Co2AgAl (space group P3m1) by HSE06 hybrid DFT (remark: doubtful: the run may have ended in a false, metastable or unconverged electronic or spin state; without LO-TO splitting) → highest phonon wavenumber at q = 0 (without LO–TO splitting) 305 cm^-1
trigonal Ta2TiSi2C5 (space group P3m1) by GGA-PBEsol (remark: without LO-TO splitting) → highest phonon wavenumber at q = 0 (without LO–TO splitting) 760 cm^-1
MoP (space group P-6m2), +0.75% shear strain between [11-20] and [1-100] by HSE06 hybrid DFT (remark: without LO-TO splitting) → highest phonon wavenumber at q = 0 (without LO–TO splitting) 423 cm^-1 [lab value: unstrained MoP (P-6m2): highest zone-centre phonon = 409 cm⁻¹ (single crystal, Raman at room temperature)]
hexagonal NaAlAsH (space group P63mc), at 6 gigapascals by PBEsol+D3(BJ)-ATM (remark: without LO-TO splitting) → highest phonon wavenumber at q = 0 (without LO–TO splitting) 1726 cm^-1